Simulation summary

Li3YAs2 (space group P-3m1) | mBEEF | formation enthalpy -1.1 eV atom⁻¹
PCl3 (phosphorus trichloride) (space group P-1) | r2SCAN+D3(BJ) | crystallographic density Dx 2.048 g cm⁻³ | mean nearest-neighbour (NN) spacing 2.054 Å | b 6.046 Å | unit-cell edge length c 7.778 Å | average Cl-site bond length (3 nearest neighbors) 2.795 Å
TaTi2C (space group P63/mmc) | DFT-HSE06 | atomic volume 14 Å^3/atom
Be3Zn2SeTe4 (space group R3m), -2.25% uniaxial deformation along [11-20] | SG4 | atomic volume 23 Å^3/atom
Ru6AlSi (space group P4/mmm) | PET-OMat-S (machine-learned potential) | arithmetic mean of the Voigt and Reuss shear moduli 47.98 GPa | Young's modulus E in the Hill approximation 134.6 GPa | elastic tensor component C11 280.8 GPa | elastic tensor component C12 186.6 GPa | elastic tensor component C13 221.3 GPa | elastic tensor component C33 262.8 GPa
NbVAu2 (space group P4/mmm) | PET-OMat-S (machine-learned potential) | highest Γ-point phonon frequency of the simulation cell 192.9 cm^-1 | NbAu–VAu mixing energy (P4/mmm endmembers as reference) 17.02 meV per atom
WMoRu5Ag (space group Amm2) | rMS-RPBEl | computed bandgap energy 0.0 eV
BaSrAg2P2 (space group P-3m1) | vdW-DF2 | lowest Γ-point phonon frequency excluding acoustic modes (imaginary reported as negative) 65.29 cm^-1
InAl5PAs5 (space group Pmm2), P = 2 GPa | DFT-HSE06 | computed bandgap energy 1.9 eV
FeTaF6 (space group Fm-3m), -1% uniaxial deformation along [001] | DFT-HSE06 | maximum local spin moment 3.729 μB
Rb2Li2ZnCdSe4 (space group C222) | SCAN+rVV10 | formation enthalpy -1.2 eV atom⁻¹
LiIrTe2 (space group R-3m) | DFT-PBEsol (remark: without LO-TO splitting) | highest phonon wavenumber at q = 0 (without LO–TO splitting) 193 cm^-1
MgZnGa4O8 (space group R3m) | r2SCAN+D3(BJ)-ATM | electron effective mass m* 0.27 m0
KAlSnO4 (space group I-4) | DFT-HSE06 | electron effective mass m* 0.49 m0
zinc-blende beryllium oxide | r2SCAN+D3(BJ) | atomic volume 7 Å^3/atom [experiment: BeO (P63mc): volume = 6.90 Å³/atom (diffraction)]
MgBe2SeS2 (space group Cc) | DFT-r2SCAN | direction-averaged optical dielectric constant 4.751 | directionally averaged long-wavelength refractive index 2.180
V5Mo (space group P-3m1) | HISS (remark: doubtful: it relaxed to a cell whose proportions differ from the given one's by over 8%) | computed bandgap energy 0.0 eV
MoVC (space group Cmmm) | r2SCAN+SOC (remark: doubtful: it includes the strain energy of another functional's geometry) | formation enthalpy -0.3 eV atom⁻¹
Ga5N3As2 (space group R3m) | DFT-r2SCAN | cell parameter a 3.499 Å | unit-cell edge length c 43.77 Å | crystallographic density Dx 5.804 g cm⁻³ | mean nearest-neighbour (NN) spacing 2.067 Å | shortest bond length from Ga to its first coordination sphere 1.930 Å | maximum first-shell bond length around gallium 2.388 Å
ScPdIn2 (space group P4/mmm) | vdW-DF3-opt1 | formation enthalpy -0.5 eV atom⁻¹
CdSnS2 (space group C2/m), under biaxial strain of -1.2% in the (001) plane | DFT-PBEsol | atomic volume 21 Å^3/atom
PdAlTe4 (space group P-1) | DFT-r2SCAN (remark: doubtful: this method may have relaxed the cell to another structure than the given one) | density of states within about 0.4 eV of the Fermi energy 0.436 states/eV per atom
SnMo3Se8 (space group R-3) | v2-sregTM | density of states within about 0.4 eV of the Fermi energy 0.448 states/eV per atom | spin polarization around the Fermi energy -17.13 % | maximum local spin moment 1.592 μB
Ba2CaSe3 (space group P-3m1) | DFT-r2SCAN | hole effective mass (harmonic mean over directions) 0.546 m0